DFT results

| Formula | Symmetry | System | Theory | Remark | Result | measured |
|---|---|---|---|---|---|---|
| magnesium tin sulfide (Mg₂SnS₃) | No. 164 | (10-10) face, film thickness 9.8 Å | HSE06@PBE | - | calculated lowest direct bandgap 1.600 eV | - |
| ordered GaTe₀.₅Se₀.₅ | No. 160 | two-dimensional (2D) nanosheet, 2-layer stack | PBE+D3(BJ) | doubtful | electron affinity 3.87 eV | - |
| ordered Sn₀.₅Ge₀.₅O₂(010) surface | No. 65 | film thickness 13.3 Å | DFT (PBE) | - | calculated E_gap 0.80 eV | - |
| La₃Pt₃InGa₂ intermetallic | No. 38 | - | DFT (PBEsol) | - | V/N 21.7 A^3/atom | - |
| TaSiAs | No. 129 | biaxially strained by +1% in the (001) plane | r2SCAN meta-GGA | - | density of electronic states g(E) within roughly 0.4 eV on either side of the Fermi level 0.228 states/eV per atom | - |
| TiMoW2Ge8 | Pm | - | PBE+rVV10L | - | density of electronic states g(E) within roughly 0.4 eV on either side of the Fermi level 0.344 states/eV per atom | - |
| In | Fm-3m | - | DFT (PBE) | - | density of electronic states g(E) within roughly 0.2 eV on either side of the Fermi level 0.427 states/eV per atom; ⟨v_F⟩ 15.27 10⁵ m/s | - |
| magnesium zinc tin oxide (MgZnSnO₄) | No. 74 | - | rigid-ion Morse (force field) | - | V/N 11.4 A^3/atom | - |
| CaCu5-type Ni₅Y | - | - | PET-OMat-S (machine-learned potential) | - | formation energy per atom -0.33 eV per atom | formation enthalpy = -204.6 kJ/mol (298 K, experimental value quoted from Pasturel et al.) |
| ordered PbSe₀.₂Te₀.₈ | No. 166 | - | DFT (PBEsol) | - | second-order elastic constant C33 66.27 GPa; second-order elastic constant C44 45.84 GPa; VRH Poisson's ratio 0.252; longitudinal acoustic velocity (polycrystalline average) 3.161 km s⁻¹; speed of sound (shear waves, polycrystal) 1.820 km s⁻¹; Debye temperature from elastic constants 188.8 K | - |
| ordered Sn₀.₂₅Ge₀.₇₅ | No. 1 | - | DFT-LDA | - | calculated ε(lowest unoccupied) − ε(highest occupied) 0.000 eV | - |
| magnesium zinc cadmium oxide (Mg₉Zn₂CdO₁₂) | No. 12 | - | DFT (PBEsol) | - | calculated E_gap 2.70 eV | - |
| bismuth tellurochloride (BiTeCl) | No. 186 | biaxially strained by +4.5% in the ordered crystal's own (0001) plane | HSE06 hybrid DFT | - | calculated widest band gap in the vicinity of the Fermi level 1.363 eV; calculated ε(lowest unoccupied) − ε(highest occupied) 1.363 eV | unstrained BiTeCl (polar hexagonal layered, P63mc): band gap = 0.7 eV (optical spectroscopy) |
| wurtzite GaSb | P63mc | (11-20) surface, 8.6 Å film | DFT (PBEsol) | - | ⟨d_NN⟩ 2.626 Å; slab thickness between the outermost nuclei 6.963 Å; shortest interatomic distance 2.609 Å | - |
| scandium aluminate (ScAlO₃) | No. 161 | (11-20) face, film thickness 10.2 Å | DFT (PBE) | - | electron affinity 2.80 eV | - |
| tin zinc oxide (Sn₇ZnO₈) | No. 8 | - | PBE+D3(BJ) | doubtful | harmonic average of the effective mass of holes over crystal directions 2.117 m_e | - |